Q: What does DFT-r2SCAN give for RbSnIO6 (P6322, hexagonal)?
A: The volume is 17 Å³/atom.

Q: What does DFT-PBEsol give for YMnSi (P4/nmm, tetragonal)?
A: The volume is 18 Å³/atom.

Task: estimate the DFT-r2SCAN result for Nb2Cu3Ga (P63/mmc).
Answer: volume 14 Å³/atom

Q: What does DFT-r2SCAN give for As (Fm-3m, cubic) (spin-paired calculation)?
A: The volume is 19 Å³/atom.
In the lab, As (R-3m) shows a volume of 21.52 Å³/atom (299 K, diffraction).

Task: estimate the DFT-r2SCAN result for LiRh31 (Pm-3m, cubic).
Answer: volume 14 Å³/atom

Task: estimate the r2SCAN+rVV10 result for TlSeS2 (P1, triclinic).
Answer: volume 28 Å³/atom

Task: estimate the r2SCAN+rVV10 result for CrSnS3 (R-3, rhombohedral).
Answer: volume 21 Å³/atom

Q: What does DFT-r2SCAN give for LaRh2Al3 (P6/mmm)?
A: The volume is 18 Å³/atom.